We ran WC on Nb4GeC3 [P-43m, No. 215] and found that its E_form is 0.15 eV atom⁻¹.
We ran PBE+U on BiCrO3 [Pnma] and found that its maximum atom-resolved spin moment is 2.910 μB. Experiment gives BiCrO3 (C2/c) an ordered moment of 2.55 μB (for Cr, by neutron diffraction).
We ran GGA-PBE on K2NiF4-type distrontium ruthenate (-2.4% biaxial strain in the (001) plane) and found that its cell volume per atom is 13.4 Å³ per atom. Measurements on unstrained Sr2RuO4 (I4/mmm) find a volume of 13.56 Å³/atom (diffraction).
We ran HSEsol on HfTiSi2O8 [I-4m2, No. 119] (-2.4% biaxial strain in the (001) plane) and found that its calculated lowest direct band-gap energy E_dir is 4.433 eV.